First-principles data

Within PET-OMat-S+D3(BJ) (machine-learned potential), a freestanding sheet of BiSbSe3 (remark: without LO-TO splitting) is found to have a maximum zone-center phonon frequency (no LO-TO splitting) of 206 cm-1. Within PW91, rock-salt BaS (space group Fm-3m) (-1% uniaxial strain along [110]) (remark: without LO-TO splitting) is found to have a maximum zone-center phonon frequency (no LO-TO splitting) of 143 cm-1. In the lab, unstrained BaS (Fm-3m) shows a highest zone-centre phonon of 150 cm⁻¹ (infrared reflection TO mode). Within PET-OMat-S (machine-learned potential), SnPb7 (space group #156) (remark: without LO-TO splitting) is found to have a maximum zone-center phonon frequency (no LO-TO splitting) of 129 cm-1. anti-NiAs-type niobium nitride (uniaxial strain ∥ [0001]: +3%, transverse dimensions constant) was studied in PBEsol (remark: without LO-TO splitting), where its maximum zone-center phonon frequency (no LO-TO splitting) equals 620 cm-1. Within PBEsol, GaInO3 (space group #161) (+0.8% axial strain in the [11-20] direction) (remark: without LO-TO splitting) is found to have a maximum zone-center phonon frequency (no LO-TO splitting) of 629 cm-1. Within r²SCAN+rVV10, Ge2CO6 (space group C222) (remark: without LO-TO splitting) is found to have a maximum zone-center phonon frequency (no LO-TO splitting) of 1186 cm-1. Within PBE, antiperovskite AlSc3C (space group #221) (constrained to the Sc3GaC lattice) (remark: without LO-TO splitting) is found to have a maximum zone-center phonon frequency (no LO-TO splitting) of 463 cm-1. α-hafnium was studied in PBEsol (remark: without LO-TO splitting), where its maximum zone-center phonon frequency (no LO-TO splitting) equals 104 cm-1. Within PBE, wurtzite indium arsenide (remark: without LO-TO splitting) is found to have a maximum zone-center phonon frequency (no LO-TO splitting) of 201 cm-1. Experiment gives InAs (P63mc) a highest zone-centre phonon of 217.2 cm⁻¹ (nanostructure, 78 K, Raman scattering). Sc2Te2Se (space group I-4m2) was studied in PBE (remark: without LO-TO splitting), where its maximum zone-center phonon frequency (no LO-TO splitting) equals 286 cm-1. Within PBEsol, hexagonal chromium disilicide (uniaxial strain ∥ [0001]: +2.4%, transverse dimensions constant) (remark: without LO-TO splitting) is found to have a maximum zone-center phonon frequency (no LO-TO splitting) of 461 cm-1. In the lab, CrSi2 (P6222) shows a highest zone-centre phonon of 456 cm⁻¹ (the highest Raman-active mode, at 295 K, by Raman spectroscopy, on a single crystal). Within PBEsol, ordered InAs0.5Sb0.5 (space group #156) (remark: without LO-TO splitting) is found to have a maximum zone-center phonon frequency (no LO-TO splitting) of 202 cm-1. B1 cadmium selenide was studied in PET-OMat-S (machine-learned potential) (remark: without LO-TO splitting), where its maximum zone-center phonon frequency (no LO-TO splitting) equals 79 cm-1. When CdSe (wurtzite, P63mc) is measured, the zone-centre TO phonon is 171 cm⁻¹ (A1, Raman spectroscopy). Within r2SCAN, ordered Ga0.5Al0.5P (space group #156) (remark: without LO-TO splitting) is found to have a maximum zone-center phonon frequency (no LO-TO splitting) of 442 cm-1. Within PET-OMat-S (machine-learned potential), Ge6SSe3Te2 (space group #12) (remark: without LO-TO splitting) is found to have a maximum zone-center phonon frequency (no LO-TO splitting) of 182 cm-1. Within r²SCAN+rVV10, GaInSeTe (space group #164) ((0001) plane strained biaxially by -1%) (remark: without LO-TO splitting) is found to have a maximum zone-center phonon frequency (no LO-TO splitting) of 260 cm-1. A freestanding sheet of PtAsF was studied in r2SCAN (remark: without LO-TO splitting), where its maximum zone-center phonon frequency (no LO-TO splitting) equals 350 cm-1. NiSi2 (nickel disilicide) (space group #225) was studied in AM05 (remark: without LO-TO splitting), where its maximum zone-center phonon frequency (no LO-TO splitting) equals 344 cm-1. Within RPBE, BiMgBaCl (space group #129) (remark: without LO-TO splitting) is found to have a maximum zone-center phonon frequency (no LO-TO splitting) of 297 cm-1. Within PET-MAD-S 1.6 (machine-learned potential), TiZrBa2O6 (space group #123) ((100) plane strained biaxially by -0.5%) (remark: without LO-TO splitting) is found to have a maximum zone-center phonon frequency (no LO-TO splitting) of 704 cm-1. vacancy-ordered double perovskite rubidium hexaiodoplatinate was studied in PET-MAD-S 1.6+D3(BJ) (machine-learned potential) (remark: without LO-TO splitting), where its maximum zone-center phonon frequency (no LO-TO splitting) equals 186 cm-1. Within GFN1-xTB (tight binding), fluorite-type CoSi2 (space group Fm-3m) (+2% uniaxial strain along [111]) (remark: without LO-TO splitting) is found to have a maximum zone-center phonon frequency (no LO-TO splitting) of 333 cm-1. Within LDA, a freestanding sheet of AlCl3 (aluminum chloride) (biaxial strain ε∥ = +2%) (remark: without LO-TO splitting) is found to have a maximum zone-center phonon frequency (no LO-TO splitting) of 489 cm-1. MnLiSb2 (space group #129) was studied in PET-OMat-S (machine-learned potential) (remark: without LO-TO splitting), where its maximum zone-center phonon frequency (no LO-TO splitting) equals 220 cm-1.